{"formula": "CaTe2O5", "sg": "P21/c, #14", "xc": "r²SCAN", "lattice parameter along the a axis [angstrom]": 9.469, "lattice parameter b [angstrom]": 5.735, "c lattice constant [angstrom]": 11.093, "β [degrees]": 114.76}
{"formula": "MoVO5", "sg": "P4/n, #85", "xc": "PBE+D3", "remark": "D3 may have made this false", "m_spin(V) [μB]": 0.49, "observed": "ordered moment = 0.41 μB (for V, 2 K, neutron powder diffraction)"}
{"formula": "rock salt TmTe", "sg": "Fm-3m, #225", "case": "4f electrons in the valence", "xc": "PBE", "cell volume per atom [A^3/atom]": 31.1, "observed": "volume = 27.67 Å³/atom (diffraction)"}
{"formula": "2H-WSe2", "case": "on the r2SCAN+rVV10 structure", "xc": "DD-RSH-CAM with spin-orbit coupling", "calculated lowest direct bandgap [eV]": 1.71, "observed": "smallest direct gap = 1.62 eV (300 K, piezoreflectance)"}
{"formula": "monoclinic WO2", "xc": "BEEF-vdW", "net spin moment [Bohr magnetons per atom]": 0.00}
{"formula": "La3CuO2S3", "sg": "Pnma", "xc": "vdW-DF-cx", "calculated energy band gap [eV]": 0.95}
{"formula": "EuF2", "sg": "Fm-3m", "xc": "RPBE", "zone-centre transverse optical phonon frequency [1/cm]": 137, "observed": "zone-centre TO phonon = 203 cm⁻¹ (fluorite, 80 K)"}
{"formula": "Nb5Ga3", "sg": "I4/mcm", "xc": "HSE06+D3", "cell volume per atom [A^3/atom]": 16.0, "observed": "volume = 16.78 Å³/atom (diffraction)"}
{"formula": "K3Ta2AsSe11", "sg": "Cc", "case": "on the r2SCAN+rVV10 structure", "xc": "CAM-B3LYP", "calculated energy band gap [eV]": 4.62}
{"formula": "Ta3N5", "sg": "Cmcm", "xc": "PBE", "lattice parameter along the a axis [angstrom]": 3.902, "lattice parameter b [angstrom]": 10.310, "c lattice constant [angstrom]": 10.344, "observed": "a = 3.893, b = 10.264, c = 10.264 Å (diffraction, on the paper's own axes)"}
{"formula": "ferroelectric NaNO2", "xc": "BEEF-vdW", "cell volume per atom [A^3/atom]": 14.1, "observed": "volume = 13.83 Å³/atom (diffraction)"}
{"formula": "Sn7Ru3", "sg": "Im-3m, #229", "xc": "vdW-DF3-opt2", "formation energy [eV/atom]": -0.19}
{"formula": "SnBa2CsS4Cl", "sg": "P21/c, #14", "xc": "PBEsol", "formation energy [eV/atom]": -1.61}
{"formula": "Cu2CsI3", "sg": "Cmcm, #63", "xc": "rev-vdW-DF2", "calculated lowest direct bandgap [eV]": 1.80}
{"formula": "RhGe", "sg": "Pnma", "xc": "PBE+D3", "cell volume per atom [A^3/atom]": 14.9, "observed": "volume = 15.01 Å³/atom (diffraction)"}
{"formula": "B1 NaI", "xc": "LDA", "calculated energy band gap [eV]": 3.62, "observed": "band gap = 5.89 eV"}
{"formula": "NiMn", "sg": "P4/mmm, #123", "xc": "revPBE+D3", "m_spin(Mn) [μB]": 2.99, "m_spin(Ni) [μB]": 0.00, "observed": "NiMn (tetragonal, P4/mmm): ordered moment = 4 μB (for Mn, 0 K)"}
{"formula": "Cr2K3P3S12", "sg": "P21/c, #14", "xc": "optB86b-vdW", "remark": "it relaxed far from the starting structure; in its own antiferromagnetic order", "net spin moment [Bohr magnetons per atom]": 0.00}
{"formula": "stannite SnCdCu2Se4", "sg": "I-42m, #121", "xc": "PBE0", "calculated lowest direct bandgap [eV]": 1.30, "observed": "band gap = 0.96 eV (tetragonal)"}
{"formula": "Ga2MgS4", "sg": "C2/c, #15", "xc": "PBE+D3", "lattice parameter along the a axis [angstrom]": 12.662, "lattice parameter b [angstrom]": 22.556, "c lattice constant [angstrom]": 6.391, "β [degrees]": 108.73}
{"formula": "GaDy4SbS9", "sg": "Aea2, #41", "xc": "PBE+D3", "cell volume per atom [A^3/atom]": 21.2, "observed": "volume = 21.73 Å³/atom (293 K, diffraction)"}
{"formula": "AsSeI", "sg": "P21/c", "xc": "r²SCAN", "lattice parameter along the a axis [angstrom]": 9.271, "lattice parameter b [angstrom]": 4.268, "c lattice constant [angstrom]": 13.408, "β [degrees]": 132.06}
{"formula": "monoclinic MoO2", "sg": "P21/c, #14", "xc": "PBE+D3", "m_spin(Mo) [μB]": 0.00}
{"formula": "CrF3", "sg": "R-3c", "xc": "PBE", "lattice parameter along the a axis [angstrom]": 5.115, "c lattice constant [angstrom]": 13.301, "observed": "a = 4.989, c = 13.219 Å (VF3 type)"}